Calculated properties

ClGaS (Pbca) was studied in HSE06, where its volume equals 28 A^3/atom.

Within r2SCAN+rVV10, NaSnTe₃Y (C2/m) is found to have a density ρ of 5.40 g/cm3, a formation energy ΔEcp relative to the most competing phases of 16 meV per atom and a cohesive energy of the solid of 3.87 eV/atom.

β-Mo₂O₈Zr (temperature: 300) was studied in Boltzmann equation in r2SCAN+rVV10, where its κl,avg (300 K, phonon BTE, r2SCAN) equals 6.15 W/(m K), its vdW-corrected r2SCAN phonon thermal conductivity κph in the direction of poorest heat conduction at 300 K equals 2.09 W/(m K), its ratio of maximum to minimum directional lattice thermal conductivity at 300 K from the Boltzmann transport equation with the r2SCAN functional equals 4.27, its mode-averaged phonon linewidth normalized by frequency at 300 K in r2SCAN with van der Waals corrections equals 1.8 % and its off-diagonal fraction κOD/κL at 300 K (BTE, r2SCAN) equals 6.00 %.

stannite Ag₂CdGeSe₄ was studied in r2SCAN, where its compression modulus equals 53 GPa.

Within r2SCAN, the (0 0 1) facet of Cd₂Co₂In₃Sc₄ (P2/m) is found to have a surface formation energy of 1.0 J/m².

Ga₂GeN₄Zn (P4̄2m) was studied in r2SCAN, where its Debye average elastic wave velocity (vm) equals 4.61 km/s, its maximum sound velocity over all directions equals 8.07 km/s, its speed of the slowest acoustic mode in its slowest direction equals 3.21 km/s, its characteristic acoustic impedance of the polycrystalline material equals 45.5 MRayl and its Cahill minimum thermal conductivity κ_min at 300 K equals 1.36 W/(m K).

L12 Al₃Zr was studied in r2SCAN, where its volume equals 17 A^3/atom. Experimentally, Al3Zr (I4/mmm) has a volume of 17.34 Å³/atom (diffraction).

Within an optimally tuned hybrid (PBE-based), GaInO₃ (R3c) is found to have a tuned short-range Fock exchange fraction α of 23.4 % and a ⟨r²⟩ − ⟨r⟩² of the Wannier function used for tuning of 1.29 Å².

Within r2SCAN, In₅Mo₂S₄ (R3̄m) is found to have a magnetic moment of 0.0 μB/atom.

Cs2BiVO6 (Pnma) (temperature: 900, bands: hse06, carriers: electrons, doping: 19) was studied in strained cells' stresses (r2SCAN), where its P-wave modulus M as provided to AMSET equals 51 GPa.

Within derived from AMSET without the carriers' screening of phonons (r2SCAN's bands fitted to HSE06's, with spin-orbit coupling), and from the phonons' Boltzmann equation (r2SCAN), Cu₂GeMgTe₄ (I4̄2m) (temperature: 300) is found to have a figure of merit zT at 900 K and optimal hole doping, with κl scaled from its 300 K value of 1.32.

cubic Y2O3 (Ia-3) was studied in r2SCAN, where its ΔHf equals -3.9 eV/atom. Experimentally, it has a formation enthalpy of -1906.7 kJ/mol, or -3.9523 eV/atom.